Computed values

* TiSnO<sub>4</sub> in I-4m2, no. 119: DFT-r2SCAN (remark: doubtful: it includes the strain energy of another functional's geometry) E<sub>f</sub> -2.57 eV per atom
* Zr3CN2 in Immm: DFT-PBE E<sub>f</sub> -1.51 eV per atom
* GeSb2Se2Te2 in R3m, sheet, 1 layer: rev-vdW-DF2 E<sub>f</sub> -0.12 eV per atom
* InGaAlAs3 in Imm2: DFT-r2SCAN E<sub>f</sub> -0.47 eV per atom
* Hf3W3Mo2N8 in Pm: rVV10 (remark: doubtful: it includes the strain energy of another functional's geometry) E<sub>f</sub> -0.79 eV per atom
* AlIn3Ga4Sb8 in Cm: DFT-PBEsol E<sub>f</sub> -0.07 eV per atom
* Na2LiSbO4 in P-6m2: MACE-MPA-0 (machine-learned potential) E<sub>f</sub> -1.46 eV per atom
* Mg<sub>6</sub>CdHgF<sub>16</sub> in C2/m, no. 12: SevenNet-l3i5 (machine-learned potential) E<sub>f</sub> -3.11 eV per atom
* SiGeN<sub>2</sub>O in P2<sub>1</sub>, no. 4: MACE-MPA-0+D3(BJ) (machine-learned potential) E<sub>f</sub> -1.25 eV per atom
* VFeB<sub>2</sub> in Amm2, no. 38: SevenNet-0 (machine-learned potential) (remark: doubtful: it relaxed to a cell whose proportions differ from the given one's by over 8%) E<sub>f</sub> -0.64 eV per atom
* monoclinic InGaO3 in C2/m: DFT-PBE (remark: doubtful: it includes the strain energy of another functional's geometry) E<sub>f</sub> -1.71 eV per atom
* Ti<sub>4</sub>Ni<sub>4</sub>GeSi<sub>3</sub> in Pm, no. 6: DFT-PBEsol E<sub>f</sub> -0.87 eV per atom
* ZrTiBr<sub>2</sub> in P3m1, no. 156, free-standing 2D crystal, 1L nanosheet: PBE+D3(BJ) E<sub>f</sub> -0.93 eV per atom
* MnMoO4 in P2/c: DFT (LDA) (remark: not the ground state) E<sub>f</sub> -2.14 eV per atom; vs observed: MnMoO4 (C2/m): formation enthalpy = -284.8 kcal/mol (298 K, solution calorimetry)
* MgAl<sub>3</sub>Si<sub>8</sub> in R-3m, no. 166: DFT-r2SCAN E<sub>f</sub> 0.24 eV per atom
* WC-type niobium nitride: optB88-vdW (remark: doubtful: it includes the strain energy of another functional's geometry) E<sub>f</sub> -1.36 eV per atom; vs observed: NbN (phase not stated): formation enthalpy = -59 kcal/mol, or -1.28 eV/atom (298 K)
* Ga<sub>3</sub>AlN<sub>3</sub>P in Cm, no. 8: PET-MAD-S 1.6 (machine-learned potential) E<sub>f</sub> -0.61 eV per atom
* Co<sub>4</sub>HfZrSi<sub>2</sub>Ge<sub>2</sub> in Amm2, no. 38: LAK (remark: doubtful: it includes the strain energy of another functional's geometry) E<sub>f</sub> -0.38 eV per atom
* AlGaPAs in Pmc21: LAK (remark: doubtful: it includes the strain energy of another functional's geometry) E<sub>f</sub> -0.58 eV per atom
* PtPdCo<sub>2</sub>Si<sub>2</sub>Ge<sub>2</sub> in Pm, no. 6: DFT-PBE E<sub>f</sub> -0.45 eV per atom
* In<sub>5</sub>GaSb<sub>3</sub>As<sub>3</sub> in Cm, no. 8: PBEsol+D3(BJ) (remark: doubtful: it includes the strain energy of another functional's geometry) E<sub>f</sub> -0.05 eV per atom
* CdGeN2 in P3m1: PET-OMAD-S (machine-learned potential) E<sub>f</sub> 0.20 eV per atom
* Sc<sub>9</sub>B<sub>3</sub>In<sub>2</sub>Sn in P-3m1, no. 164: DFT-PBEsol E<sub>f</sub> -0.49 eV per atom
* In<sub>2</sub>CTe in R3m, no. 160: PET-OMat-S (machine-learned potential) E<sub>f</sub> 0.47 eV per atom
* InGaSc<sub>2</sub>Al<sub>4</sub>O<sub>12</sub> in P-1, no. 2: DFT-r2SCAN E<sub>f</sub> -2.89 eV per atom
* zirconium titanate in I4<sub>1</sub>/a, no. 88: DFT-PBEsol E<sub>f</sub> -3.34 eV per atom; vs observed: ZrTiO4 (orthorhombic alpha-PbO2 type, disordered, Pbcn): formation enthalpy = -2015 kJ/mol (powder, 298 K, oxide-melt solution calorimetry with tabulated oxide enthalpies)
* Sn<sub>2</sub>PbGeSi<sub>4</sub>O<sub>16</sub> in Cm, no. 8: rSCAN (remark: doubtful: it includes the strain energy of another functional's geometry) E<sub>f</sub> -2.17 eV per atom
* Ga8Te2SeS5 in P3m1: PBE+D3(BJ) E<sub>f</sub> -0.55 eV per atom
* Ga<sub>3</sub>Sn in Cm, no. 8: PBE+D3(BJ) (remark: doubtful: it includes the strain energy of another functional's geometry) E<sub>f</sub> 0.04 eV per atom
* SnSi<sub>5</sub>C<sub>3</sub>Ge<sub>3</sub> in P3m1, no. 156: DFT-PBE E<sub>f</sub> 0.37 eV per atom
* SnSiGe<sub>2</sub> in I2<sub>1</sub>2<sub>1</sub>2<sub>1</sub>, no. 24: PET-MAD-S 1.6 (machine-learned potential) E<sub>f</sub> 0.06 eV per atom
* ZrPtS2Te2 in Pm, sheet, 1 layer: PET-MAD-S 1.6 (machine-learned potential) (remark: doubtful: it includes the strain energy of another functional's geometry) E<sub>f</sub> -0.85 eV per atom